Calculated properties

| compound | symmetry | case | method | remark | result | expt. |
|---|---|---|---|---|---|---|
| rhombohedral MoCu5 | R-3c | - | DFT (LDA) | - | average DOS within approximately ±0.4 eV of the Fermi level 0.757 states/eV per atom | - |
| Fe2GeO4 | Fd-3m | - | DFT-r2SCAN | - | average DOS within approximately ±0.4 eV of the Fermi level 0.370 states/eV per atom; spin polarization around the Fermi energy -98.84 %; maximum site-projected spin moment 3.636 μB | ordered moment = 3 μB (for Fe, give or take 0.1, in a non-coplanar order with six propagation vectors, by neutron diffraction, on a single crystal) |
| MgZnPt6O8 | Pm-3 | - | TPSS | doubtful | average DOS within approximately ±0.4 eV of the Fermi level 0.300 states/eV per atom | - |
| orthorhombic Pd5In3 | Pbam | ε_biax = +1% in the (010) plane, all other strains zero | DFT-PBE | - | average DOS within approximately ±0.4 eV of the Fermi level 0.353 states/eV per atom; energy difference ΔE with respect to the unstrained lattice 2.962 meV per atom; half-trace of the in-plane stress tensor (compression negative) 2.622 GPa | - |
| Sc3Hf2N3O4 | Immm | on the lattice of Sc3Ti2N3O4 | DFT-PBEsol | - | average DOS within approximately ±0.4 eV of the Fermi level 0.114 states/eV per atom | - |
| rhombohedral ordered Hf0.5Zr0.5C | R-3m | - | WC | - | average DOS within approximately ±0.4 eV of the Fermi level 0.155 states/eV per atom | - |
| trigonal HfMoN2 | P3m1 | - | DFT (LDA) | - | average DOS within approximately ±0.4 eV of the Fermi level 0.394 states/eV per atom | - |
| Ru5NiGe3Si3 | Imm2 | - | DFT (LDA) | - | average DOS within approximately ±0.4 eV of the Fermi level 0.432 states/eV per atom | - |
| hexagonal MgMn6Sn6 | P6/mmm | (0001) plane strained biaxially by +1% | DFT-PBEsol | - | average DOS within approximately ±0.4 eV of the Fermi level 0.611 states/eV per atom; spin polarization around the Fermi energy -30.70 %; maximum site-projected spin moment 2.303 μB; energy difference ΔE with respect to the unstrained lattice 2.536 meV per atom; half-trace of the in-plane stress tensor (compression negative) 2.554 GPa | unstrained MgMn6Sn6 (P6/mmm): ordered moment = 2.32 μB (powder, for Mn, 2 K, neutron diffraction) |
| trigonal ordered HgGaS0.25Se1.75 | P3m1 | under 2 GPa pressure | DFT-PBEsol | - | average DOS within approximately ±0.4 eV of the Fermi level 0.467 states/eV per atom | - |
| tetragonal ordered W0.5Mo0.5Ge0.5Si1.5 | P4mm | (001) plane strained biaxially by +1.2% | LAK | doubtful | average DOS within approximately ±0.4 eV of the Fermi level 0.099 states/eV per atom | - |
| Mo6PbSe4S4 | P-1 | +0.5% biaxial strain in the (001) plane | DFT-PBE | doubtful: the average over energy may be far from the value at the Fermi level itself, and can even change the other way | average DOS within approximately ±0.4 eV of the Fermi level 0.458 states/eV per atom | - |
| tetragonal LuFe4Al8 | I4/mmm | under 4 GPa pressure | DFT-PBEsol | - | average DOS within approximately ±0.4 eV of the Fermi level 0.554 states/eV per atom; spin polarization around the Fermi energy -18.45 %; maximum site-projected spin moment 1.235 μB | LuFe4Al8 (I4/mmm) at ambient pressure: ordered moment = 1.3 μB (for Fe) |
| hexagonal ordered W0.25Mo0.75N | P6_3mc | (0001) plane strained biaxially by +1% | DFT (LDA) | - | average DOS within approximately ±0.4 eV of the Fermi level 0.389 states/eV per atom | - |
| monoclinic Co3NiSi8 | C2/m | - | DFT-PBE | - | average DOS within approximately ±0.4 eV of the Fermi level 0.266 states/eV per atom | - |
| NbW3S7Se | P3m1 | +1.6% uniaxial strain along [11-20], other dimensions held | rev-vdW-DF2 | - | average DOS within approximately ±0.4 eV of the Fermi level 0.209 states/eV per atom; energy difference ΔE with respect to the unstrained lattice 2.883 meV per atom; tension-positive uniaxial stress 3.306 GPa | - |
| Y3Pd4 | R-3 | at 4 GPa | DFT-r2SCAN | - | average DOS within approximately ±0.4 eV of the Fermi level 0.476 states/eV per atom | - |
| MoMnN | F222 | - | DFT-PBE | - | average DOS within approximately ±0.4 eV of the Fermi level 0.627 states/eV per atom; spin polarization around the Fermi energy 18.75 %; maximum site-projected spin moment 2.489 μB | - |
| CuSn5O6 | P4mm | - | r2SCAN+D3(BJ) | - | average DOS within approximately ±0.4 eV of the Fermi level 0.126 states/eV per atom | - |
| rhombohedral Ti8C5 | R-3m | - | DFT-r2SCAN | - | average DOS within approximately ±0.4 eV of the Fermi level 0.463 states/eV per atom | - |
| rhombohedral NiAl5 | R-3c | - | DFT-r2SCAN | - | average DOS within approximately ±0.4 eV of the Fermi level 0.455 states/eV per atom | - |
| Ta2W3Ge5Si5 | Cm | -3.6% uniaxial strain along [010] | DFT (LDA) | - | average DOS within approximately ±0.4 eV of the Fermi level 0.264 states/eV per atom | - |
| orthorhombic ordered Ta0.5Nb0.5O2 | Pmmm | under 9 GPa pressure | r2SCAN+rVV10 | - | average DOS within approximately ±0.4 eV of the Fermi level 0.369 states/eV per atom | - |
| monoclinic NiAuAg6In4 | Cm | - | WC | - | average DOS within approximately ±0.4 eV of the Fermi level 0.350 states/eV per atom | - |